First-principles data

r2SCAN+SOC gives a Ti5Te4(110) slab in I4/m (d_slab = 21.4 Å) a workfunction of 3.8 eV. PET-OMat-S (machine-learned potential) predicts that Ta2WMo5 in Fmmm has a volume per atom of 16 Å^3/atom. SOGGA predicts that a neutral Te vacancy (site 1 of 2) in Sc6PTe3Se2 in C2/m (36-atom cell) has an average DOS within approximately ±0.4 eV of the Fermi level of 0.530 states/eV per atom. HSE06 predicts that the (11-20) surface of Cd4HgS4Se in R3m (6.2 Å film) has a theoretical Eg of 2.4 eV. r²SCAN predicts that a neutral interstitial O atom in CaAu2 in Imma (Ca-rich limit, 24-atom supercell) has an E_form of -2.4 eV. HSEsol predicts that Hg replacing Ag in Mg4PdAg2 in R-3m (substitution level 1/8) has an average DOS within approximately ±0.4 eV of the Fermi level of 0.274 states/eV per atom. TM gives neutral antisite La on the Ag sublattice in La2AgSi in P21/m (periodic cell with 32 atoms) an average DOS within approximately ±0.4 eV of the Fermi level of 0.983 states/eV per atom. BEEF-vdW gives MgLu2Ge2 in P4/mbm an average DOS within approximately ±0.4 eV of the Fermi level of 0.292 states/eV per atom. r²SCAN gives S replacing O in Zr6NO in R32 (substitution level 1/4) (remark: doubtful: a label or description may not fit the structure that was computed) an energy of substitution of 2.7 eV. LDA predicts that neutral antisite Os on the Li sublattice (6-fold site) in Li4OsH6 in R-3c (periodic cell with 44 atoms) (remark: doubtful: the moment doesn't fit the electron count, so bands are partly filled on this k-mesh) has a net μ_spin per cell of 0.897 Bohr magnetons and a maximum site-projected spin moment of 0.419 Bohr magnetons. optB86b-vdW predicts that Ta2Ir2Au in P4/mbm (remark: doubtful: it includes the strain energy of another functional's geometry) has an E_form of -0.4 eV per atom. Experimentally, FeVO4 (P-1) has an ordered moment of 4.51 μB (for Fe, the largest of three sites, along the ellipse's major axis, at 2 K, by neutron diffraction). r²SCAN predicts that ferric vanadate in Imma has a maximum site-projected spin moment of 3.970 Bohr magnetons. HSE06 predicts that BeZn4Te5 in Cm has a theoretical Eg of 2.5 eV. r2SCAN+SOC gives the (110) surface of ZrIr2Zn in Fm-3m (4.4 Å film) a surface formation energy of 1.9 J/m^2. PBEsol predicts that a Nb4W2Mo3(11-20) slab in P-3m1 (d_slab = 9.0 Å) has an average DOS within approximately ±0.2 eV of the Fermi level of 0.833 states/eV per atom. LDA predicts that a neutral interstitial H atom in Ba2AuP in R-3m (periodic cell with 28 atoms) (remark: doubtful) has a net μ_spin per cell of 0.001 Bohr magnetons and a maximum site-projected spin moment of 0.000 Bohr magnetons. r²SCAN predicts that a (010) film of MnFe3Co (about 8 Å thick (on the ordered crystal's own axes), with Pd for the outermost Mn) has a workfunction of 4.9 eV. r²SCAN gives Sc3Hf9Al22Ga2 in P1 (small pair separation) (remark: doubtful: the reference from which the result counts may be unsound) an E_int of the pair (< 0 for attraction) of -0.030 eV. r²SCAN gives a sheet of AsP (remark: doubtful) an E_vac − E_CBM of 4.2 eV. When Nb2O5 (phase not stated) is measured, the ionisation energy is 7.79 eV. HSE06 gives a R-niobium(V) oxide(010) slab in C2/m (d_slab = 3.8 Å) an IP of 7.7 eV. TM gives a L12 AgCu3(111) slab in Pm-3m (d_slab = 4.3 Å) (remark: doubtful) a workfunction of 4.7 eV. PBEsol gives an Au7Ag6(10-11) slab in R-3m (d_slab = 9.3 Å) a surface formation energy of 0.9 J/m^2. HISS gives HfNi4Au in F-43m an average DOS within approximately ±0.4 eV of the Fermi level of 0.407 states/eV per atom. HSE06 predicts that Cd8Zn2SeS7Te2 in C2 has a theoretical Eg of 1.3 eV. HSE06 predicts that Li replacing Cu (next to 4 Al and 4 Cu) in D03 Cu3Al (16.7% Li doping) has an average DOS within approximately ±0.4 eV of the Fermi level of 0.224 states/eV per atom. PBEsol gives Ba2SrCa in P4mm a softest optical mode frequency at q = 0 (negative if unstable) of 56.62 cm⁻¹. SevenNet-l3i5+D3(BJ) (machine-learned potential) predicts that a scheelite yttrium lithium fluoride(001) slab (d_slab = 8.0 Å) has a surface formation energy of 0.8 J/m^2. r²SCAN predicts that a RbCrI3(100) slab in C2/m (d_slab = 13.6 Å) (remark: doubtful: the cell's symmetry or starting geometry may have kept it from a lower structure) has a mean nearest-neighbour (NN) spacing of 3.037 Å, a slab thickness d between the centres of the outermost atoms of 11.11 Å and a minimum interatomic distance of 2.769 Å. HISS gives Ag5BiTe6 in C2/m an average DOS within approximately ±0.4 eV of the Fermi level of 0.452 states/eV per atom. PBEsol predicts that a (110) film of Ni2CuSb (about 10 Å thick, with Zn for the outermost Cu) has a mean nearest-neighbour (NN) spacing of 2.511 Å, a thickness excluding van der Waals radii of 8.873 Å and a dNN between a substituted site and the rest of the film of 2.574 Å. PBEsol gives Ca4PoTe3 in Pm-3m an E_form of -1.6 eV per atom. vdW-DF-C09 gives Pt replacing Nb in ferroelectric lithium niobate (substitution level 1/8) (remark: doubtful: it includes the strain energy of another functional's geometry) an energy of substitution of 9.1 eV.